First-principles data

Calculations on monoclinic Nb<sub>3</sub>TaC<sub>2</sub>N<sub>2</sub> (C2/m, no. 12) (+4.5% biaxial strain parallel to (100), zero out-of-plane strain) with SevenNet-0 (machine-learned potential) yield a strain energy E<sub>s</sub> of 77.97 meV per atom and a mean in-plane stress σ<sub>∥</sub> (positive = tensile) of 22.38 GPa. Calculations on orthorhombic PdLi<sub>2</sub>O<sub>2</sub> (Immm, no. 71) with DFT-PBEsol yield an E<sub>f</sub> of -1.39 eV atom⁻¹. With PW91, we obtain for hexagonal Fe<sub>3</sub>Zr<sub>2</sub>Ge (P6<sub>3</sub>/mmc, no. 194) (under uniaxial strain of +3% in the [0001] direction) a total magnetic moment per atom of 0.68 μ_B/atom. Calculations on tetragonal Hg<sub>3</sub>CdTe<sub>4</sub> (P-4m2, no. 115) (+1.5% shear, axes [100] and [001]) with PET-OMat-S (machine-learned potential) yield a strain energy E<sub>s</sub> of 0.530 meV per atom and a shear stress τ of 0.312 GPa. Calculations on orthorhombic Sn<sub>2</sub>GeSiO<sub>8</sub> (Cmm2, no. 35) with DFT-PBE yield a volume per atom of 10.8 Å³/atom. Calculations on Cr3Si (Pm-3n) (+1% biaxial strain in the (110) plane) with DFT-PBEsol yield a density of electronic states g(E) within roughly 0.2 eV on either side of the Fermi level of 0.698 states/eV per atom, a strain energy E<sub>s</sub> of 3.514 meV per atom and a mean in-plane stress σ<sub>∥</sub> (positive = tensile) of 5.187 GPa. Calculations on trigonal Ge<sub>3</sub>Si (P3m1, no. 156) ((0001)-plane biaxial strain: -1.5%) with DFT-PBE (remark: doubtful: the gap is so narrow that the bands may be inverted) yield a direction-averaged hole mass m<sub>h</sub> (harmonic mean) of 0.074 m_e. Calculations on cubic perovskite cesium tin fluoride with DFT-PBE yield a volume per atom of 22.2 Å³/atom. In the lab, CsSnF3 (P21/c) shows a volume of 22.72 Å³/atom (296 K, diffraction). With DFT-PBE, we obtain for MnFeAuAl (F-43m) an average v<sub>F</sub> of 4.741 10⁵ m/s and a max. atomic spin moment m<sub>s</sub> of 3.035 μB. With DFT (LDA), we obtain for Ag5InBiO6 (P312) a density of electronic states g(E) within roughly 0.4 eV on either side of the Fermi level of 0.196 states/eV per atom. With DFT-PBE, we obtain for monoclinic GeSi<sub>2</sub> (Cm, no. 8) an average Ge-site bond length (4 nearest neighbors) of 2.435 Å. Calculations on cubic cesium aluminate (CsAlO<sub>2</sub>) (Fd-3m, no. 227) ((001)-plane biaxial strain: +1%) with HSE06@PBE yield a calculated smallest direct gap of 6.135 eV. Calculations on monoclinic nickel tungstate (NiWO<sub>4</sub>) (P2/c, no. 13) with DFT-PBE yield an electron band mass of 0.93 m_e. Calculations on cubic InAu<sub>3</sub> (Fm-3m, no. 225) with DFT-r2SCAN yield an E<sub>f</sub> of -0.10 eV atom⁻¹. With DFT-PBEsol, we obtain for monoclinic In<sub>3</sub>Ga<sub>2</sub>ScN<sub>6</sub> (Cm, no. 8) (remark: doubtful) a direction-averaged hole mass m<sub>h</sub> (harmonic mean) of 0.333 m_e. With DFT-PBE, we obtain for MnCoB2 (Pmn21) a total magnetic moment per atom of 0.49 μ_B/atom. Experimentally, Co0.5Mn0.5B (alloy, Pnma) has a saturation moment per atom of 0.4245 μB (VSM). With DFT-PBEsol, we obtain for monoclinic Mg<sub>4</sub>EuSrSb<sub>4</sub> (P2/m, no. 10) a total magnetic moment per atom of 0.70 μ_B/atom. Calculations on orthorhombic Al<sub>4</sub>PAs<sub>3</sub> (Pmm2, no. 25) with PET-OMat-S (machine-learned potential) yield a lowest q = 0 optical phonon frequency ν<sub>opt</sub> (minus sign if imaginary) of 86.79 1/cm. With DFT-PBE, we obtain for hexagonal Co<sub>12</sub>Tm<sub>2</sub>P<sub>7</sub> (P-6, no. 174) (remark: 4f levels left out) a calculated E<sub>g</sub> sampled on the k-grid (possibly larger than the full-zone gap, set to 0 when less than 0.1 eV) of 0.00 eV. With DFT (LDA), we obtain for trigonal CdMgNF (P3m1, no. 156) (at 6 GPa) a volume per atom of 14.1 Å³/atom. With DFT-PBEsol, we obtain for monoclinic Sn<sub>6</sub>In<sub>2</sub>CuAu (C2, no. 5) a volume per atom of 23.8 Å³/atom. With HSE06@PBE, we obtain for Ca1 Hg1 S4 Zn2 (P3m1) a calculated smallest direct gap of 1.860 eV. Calculations on K2Bi4S7 (C2/c) with PET-OMAD-S (machine-learned potential) (remark: without LO-TO splitting) yield a highest optical phonon frequency at Γ of 311 1/cm. With DFT-PBE, we obtain for cubic K2ReBr6 (Fm-3m) (-2% biaxial strain in the (111) plane) (remark: not the ground state) a max. atomic spin moment m<sub>s</sub> of 1.928 μB, a strain energy E<sub>s</sub> of 2.039 meV per atom and a mean in-plane stress σ<sub>∥</sub> (positive = tensile) of -0.518 GPa.